DFT results

HSE06 predicts that HfRuNiAl (space group F-43m) has a density of states within about 0.2 eV of the Fermi energy of 0.536 states/eV per atom and a Fermi-surface average of v_F of 4.914 10⁵ m/s.

PBEsol predicts that MgZn2Se3 (space group Pmn2_1) has a static relative permittivity of 9.2.

OFR2 predicts that Si3Ge5 (space group Pmm2) has a computed smallest valence-to-conduction band gap at the same k-point of 0.743 eV.

HSE06 gives Ca4OS3 (space group Pmn2_1) (+2.4% shear deformation between [100] and [010]) a computed smallest valence-to-conduction band gap at the same k-point of 3.896 eV, a strain energy per atom of 0.199 meV atom⁻¹ and a τ of 0.104 GPa.

PBEsol predicts that SrPb5Te6 (space group C2/m) (+3% (010) biaxial strain) has an atomic volume of 35.3 Å³/atom.

rSCAN gives HfPtSi (space group Imm2) a density of states within about 0.2 eV of the Fermi energy of 0.496 states/eV per atom.

PBEsol predicts that TiAg (space group Pmma) ((010) in-plane biaxial strain of +2.4%, no out-of-plane cell relaxation) (remark: doubtful) has a strain energy per atom of 16.44 meV atom⁻¹.

r²SCAN-L gives Co2CuAl (space group Fm-3m) an E_f of -0.12 eV per atom.

r2SCAN predicts that vacancy-ordered double perovskite Rb2WCl6 (space group Fm-3m) has an atomic volume of 27.5 Å³/atom. In the lab, it shows a volume of 27.42 Å³/atom (293 K, diffraction).

SevenNet-0 (machine-learned potential) gives BaInGe (space group C2/m) an E_f of -0.54 eV per atom.

rVV10 gives Pb2ZnO2BrCl (space group Cm) a hole effective mass (harmonic mean over directions) of 1.068 m_e, an arithmetic mean of the Voigt and Reuss shear moduli of 18.22 GPa, a Young's modulus E in the Hill approximation of 47.85 GPa, a maximum phonon frequency at Γ (simulation cell) of 567.0 1/cm, an energy relative to the composition-weighted average of Pb2ZnO2Br2 and Pb2ZnO2Cl2 in their C2/m forms of 2.571 meV atom⁻¹ and a Poisson's ratio (Voigt–Reuss–Hill average) of 0.313.

r²SCAN+D4 gives Al5As2P3 (space group R3m) (-0.75% (0001) biaxial strain) an atomic volume of 21.0 Å³/atom.

r2SCAN gives Pb2Zn3S2Se3 (space group R3m) a wavenumber of the lowest-lying optical phonon at the Brillouin zone centre (negative if imaginary) of -27.30 1/cm.

AM05 gives SrAg2GaSn (space group I4mm) (using the SrAg2GaGe cell parameters) a computed E_g of 0.00 eV.

HSE06 gives GaAl2N3 (space group Cc) a computed E_g of 4.59 eV. In experiments on GaAl2N3 (alloy, P63mc), the band gap is 4.87 eV (film, optical transmittance and reflectance).

PET-OMat-S (machine-learned potential) predicts that Mn5Sn (space group Cmmm) has an arithmetic mean of the Voigt and Reuss shear moduli of 73.52 GPa, a Young's modulus E in the Hill approximation of 180.2 GPa, a Poisson's ratio (Voigt–Reuss–Hill average) of 0.225, a v_L (polycrystal) of 4.915 km s⁻¹, a v_t (polycrystal) of 2.927 km s⁻¹ and a Debye temperature (elastic) of 413.6 K.

LDA predicts that Al2PAs (space group P2_1/m) (remark: without LO-TO splitting) has a top zone-centre optical mode of 426 1/cm.

GFN1-xTB (tight binding) gives Ge3Si2C (space group P3m1) (+0.8% biaxial strain in the (11-20) plane) an atomic volume of 20.0 Å³/atom.

MACE-MPA-0 (machine-learned potential) predicts that AgGaSeTe (space group Cc) has an E_f of -0.39 eV per atom.

r2SCAN gives Ru2Co2Ni (space group P2/m) (-2% biaxial strain in the (001) plane) a lattice parameter a of 4.426 Å, a unit-cell edge length b of 2.553 Å, a cell length c of 10.53 Å, a density of 10.67 g/cc, an avg. NN distance r_NN of 2.495 Å and a smallest first-neighbour distance of cobalt of 2.441 Å.

PBEsol+SOC gives NbVSi (space group P4/nmm) a density of states within about 0.2 eV of the Fermi energy of 0.539 states/eV per atom.

HSE06 gives Ca4Ru (space group Pm-3m) a wavenumber of the lowest-lying optical phonon at the Brillouin zone centre (negative if imaginary) of 56.73 1/cm.

HSE06 gives Y4Rh4PbSi3 (space group I4mm) (remark: without LO-TO splitting) a top zone-centre optical mode of 328 1/cm.

TASK predicts that calcium peroxide (space group Cmcm) (-3% (001) biaxial strain) has a computed smallest valence-to-conduction band gap at the same k-point of 4.681 eV.